Calculations on Ge2BiSbTe5 (Cm) with r²SCAN (remark: without LO-TO splitting) yield a top zone-centre optical mode of 176 cm^-1. With r²SCAN, we obtain for beta-AgAlO$_{2}$ (uniaxially strained by +3% along [001]) a static dielectric constant κ of 9.2. Calculations on rhombohedral LaYS$_{2}$ (#160) with HSE yield a theoretical band gap E$_{g}$ of 0.00 eV. With GGA-PBEsol, we obtain for tetragonal SrMgZnSi$_{2}$ (#119) a lowest zone-centre optic mode frequency (negative when imaginary) of 96.10 cm^-1, a phonon-limited basal-plane resistivity at room temperature of 39.01 μΩ cm, a phonon-limited resistivity along the c axis at room temperature of 38.32 μΩ cm, a λ$_{e}$-ph of 0.322 and an electron MFP at room temperature of 8.445 nm. Calculations on tetragonal Bi$_{2}$O$_{2}$Te (#139) ([001] axis strained by +3%, remaining dimensions unchanged) with WC yield a theoretical band gap E$_{g}$ of 0.00 eV. With r²SCAN, we obtain for Na2MoOF5 (I4mm) (remark: without LO-TO splitting) a top zone-centre optical mode of 955 cm^-1. Calculations on tetragonal TaW$_{5}$Ti$_{2}$ (#139) with SCAN+rVV10 yield a theoretical band gap E$_{g}$ of 0.00 eV. Calculations on tetragonal Ag$_{4}$Pd$_{4}$Ge (#139) with HSE12s yield a theoretical band gap E$_{g}$ of 0.00 eV. Calculations on tetragonal ScRhGa$_{5}$ (#123) with GGA-PBEsol yield a lowest zone-centre optic mode frequency (negative when imaginary) of 91.62 cm^-1, a phonon-limited basal-plane resistivity at room temperature of 14.85 μΩ cm, a phonon-limited resistivity along the c axis at room temperature of 21.56 μΩ cm, a λ$_{e}$-ph of 0.370 and an electron MFP at room temperature of 9.090 nm. Calculations on monoclinic Ti$_{3}$V$_{2}$CrN$_{6}$ (#12) with GGA-PBEsol yield a formation energy of -1.44 eV/atom. Calculations on K3RbI4 (Cmmm) with GGA-PBEsol yield an electron effective mass of 0.32 m₀. Calculations on rhombohedral ordered GaP$_{0.6}$As$_{0.4}$ (#160) with GGA-PBEsol (remark: doubtful) yield a static dielectric constant κ of 13.7. Calculations on rhombohedral AgInSe$_{2}$ (#166) ((11-20)-plane biaxial strain: +1.5%) with r²SCAN yield a lowest zone-centre optic mode frequency (negative when imaginary) of 30.54 cm^-1. With HISS, we obtain for orthorhombic Mo$_{2}$IrNi (#25) (remark: without LO-TO splitting) a top zone-centre optical mode of 238 cm^-1. Calculations on cubic TaNi$_{5}$ (#216) (uniaxially strained by +2.4% along [111]) with r²SCAN yield an a of 6.542 Å, a density ρ of 11.26 g/cm^3, an average distance from each atom to its closest neighbor of 2.422 Å, a minimum first-shell distance around Ta of 2.686 Å, a distance from Ta to its farthest first-shell neighbor of 2.900 Å and a mean lateral strain ε$_{lat}$ of -0.632 %. Calculations on monoclinic Sr$_{4}$GeTeI$_{2}$ (#10) with optB88-vdW yield a lowest zone-centre optic mode frequency (negative when imaginary) of 39.66 cm^-1. Calculations on hexagonal Ti$_{4}$SnC$_{2}$Se (#187) (fixed Zr$_{4}$SnC$_{2}$Se cell) with TPSS yield a DOS within ~0.2 eV of E$_{F}$ of 0.565 states/eV per atom. Calculations on monoclinic SrAu$_{2}$ZnAl$_{2}$ (#12) with PET-OMat-S (machine-learned potential) yield a V/N of 21.2 Å3/atom. With optB86b-vdW, we obtain for rhombohedral KAg$_{2}$AsCl$_{6}$ (#148) (remark: doubtful: it includes the strain energy of another functional's geometry) a formation energy of -0.97 eV/atom. Calculations on trigonal Sn$_{2}$S$_{3}$ (#164) (fixed Sn$_{2}$Se$_{3}$ cell) with DFT-LDA yield a theoretical band gap E$_{g}$ of 0.00 eV. In the lab, unstrained Sn2S3 (Pnma) shows a band gap of 1.1 eV (single crystal, XPS and inverse photoemission). Calculations on AuBe5-type HfNi$_{5}$ with SevenNet-0 (machine-learned potential) yield a V/N of 12.3 Å3/atom. With LC-ωPBE, we obtain for Li5AuO4 (C2/m) a theoretical band gap E$_{g}$ of 9.39 eV. Calculations on tetragonal ScAu$_{4}$ (#87) (uniaxially strained by +1.6% along [110]) with GGA-PBEsol (remark: without LO-TO splitting) yield a top zone-centre optical mode of 223 cm^-1. With MACE-MPA-0 (machine-learned potential), we obtain for La6Al2O (Fm-3m) (+0.75% uniaxial strain along [110]) (remark: without LO-TO splitting) a top zone-centre optical mode of 241 cm^-1. With GGA-PBEsol, we obtain for monoclinic Y$_{2}$O$_{3}$ (#12) (shear strain of +3.38% between the [100] and [010] directions) a total energy per atom referenced to zero strain of 4.651 meV atom⁻¹ and a shear stress of 3.269 GPa. With HSE, we obtain for In4P3As (R3m) a theoretical band gap E$_{g}$ of 0.97 eV. With PET-OMat-S (machine-learned potential), we obtain for chalcopyrite CuInSe$_{2}$ (+2.4% biaxial strain in (110), no Poisson relaxation) a lowest zone-centre optic mode frequency (negative when imaginary) of 56.34 cm^-1. Calculations on tetragonal Ba$_{2}$GeSiN$_{4}$ (#82) with GGA-PBEsol yield a static dielectric constant κ of 19.6. Calculations on CdTl2SiSe4 (I-42m) (on the lattice of MgTl2SiSe4) with SOGGA11 (remark: doubtful: it relaxed to a cell whose proportions differ from the given one's by over 8%) yield a theoretical band gap E$_{g}$ of 0.56 eV. With HSE, we obtain for orthorhombic VWIrAu (#47) a V/N of 14.7 Å3/atom. Calculations on hexagonal LiAuTe (#186) with PBEsol+D3(BJ) (remark: without LO-TO splitting) yield a top zone-centre optical mode of 265 cm^-1. Calculations on tetragonal CaMg$_{2}$NSb (#123) with GGA-PBEsol yield a k at 193 nm of 2.100.